First-principles data

compound & space group & case & functional & remark & result & expt. \\
\hline
ordered Ga$_{0.5}$Al$_{0.5}$As & P$\bar{4}$m2, No. 115 & -1.5% (001) biaxial strain & DFT (PBEsol) & - & lattice constant a 3.955 angstrom; cell parameter along the c axis 11.48 angstrom; ρ 4.560 g/cm³; mean distance to the closest neighbouring atom 2.442 angstrom; min. Al–1NN distance 2.445 angstrom; maximum first-shell Al–neighbour separation r$_{max}$ 2.447 angstrom & - \\
hexagonal delafossite ScCuO$_{2}$ & - & +0.8% (0001) biaxial strain & PET-OMat-S (machine-learned potential) & - & average volume per atom 13.2 Å^3/atom & unstrained ScCuO2 (P63/mmc): volume = 12.74 Å³/atom (290 K, diffraction) \\
cubic BiO$_{2}$ & - & - & r2SCAN meta-GGA & - & average volume per atom 13.6 Å^3/atom & BiO2 (P21/m): volume = 23.80 Å³/atom (298 K, diffraction) \\
Cs1 F6 Hf1 Rb1 & P3m1, No. 156 & - & GW (G0W0 from PBE) & - & calculated energy gap 10.30 eV & - \\
zinc-blende ZnSe & F-43m & - & B3PW91 & - & calculated smallest valence-to-conduction band gap at the same k-point 2.541 eV & band gap = 2.7 eV (zincblende, 298 K) \\
rock-salt CaO & - & - & PET-OMat-S (machine-learned potential) & - & average volume per atom 14.2 Å^3/atom & volume = 13.95 Å³/atom (298 K, diffraction) \\
Ni1 Si2 Zr1 & Pmm2, No. 25 & - & PET-OMat-S (machine-learned potential) & - & E$_{f}$ -0.49 eV/atom & - \\
CdMn2ZnSe4 & Pm & +3% biaxial strain in the (100) plane & DFT (PBE) & - & average volume per atom 26.5 Å^3/atom & - \\
Ag1 Cs1 F2 & P4/mmm, No. 123 & - & HSEsol & - & calculated smallest valence-to-conduction band gap at the same k-point 3.590 eV & - \\
Bi2 O2 Se1 & I4/mmm, No. 139 & - & DFT-LDA & without LO-TO splitting & highest optical phonon frequency at Γ 443 1/cm & - \\
ordered W$_{0.5}$Mo$_{0.5}$C & P6$_{3}$/mmc, No. 194 & ε$_{biax}$ = +1.5% in the (0001) plane, all other strains zero & DFT (PBE) & - & DOS within ~0.2 eV of E$_{F}$ 0.309 states/eV per atom & - \\
10H-SiC & P3m1, No. 156 & - & DFT (PBEsol) & - & lattice constant a 3.079 angstrom; cell parameter along the c axis 25.18 angstrom; ρ 3.221 g/cm³; mean distance to the closest neighbouring atom 1.885 angstrom; minimum pair distance r$_{min}$ around Si sites 1.884 angstrom & a = 3.08, c = 25.18 Å (10H); SiC (phase not stated): density = 3.21 g/cm³ (pore-free) \\
orthorhombic tridymite (SiO$_{2}$) & C222$_{1}$, No. 20 & [100] axis strained uniaxially by +1% & PBE0@PBE & - & calculated smallest valence-to-conduction band gap at the same k-point 8.099 eV & unstrained SiO2 (P42/mnm): optical gap = 8.75 eV (single crystal, 290 K, optical absorption threshold) \\
Ga8P7As & F-43m & +2.25% biaxial strain in the (111) plane, other dimensions held & HSE06@PBE & - & calculated smallest valence-to-conduction band gap at the same k-point 1.716 eV & - \\
niningerite (MgS) & - & - & PET-MAD-S 1.6 (machine-learned potential) & - & average volume per atom 17.6 Å^3/atom & volume = 17.61 Å³/atom (diffraction) \\
rock-salt InN & - & - & DFT (PBE) & - & average volume per atom 13.0 Å^3/atom & InN (P63mc): volume = 15.39 Å³/atom (diffraction) \\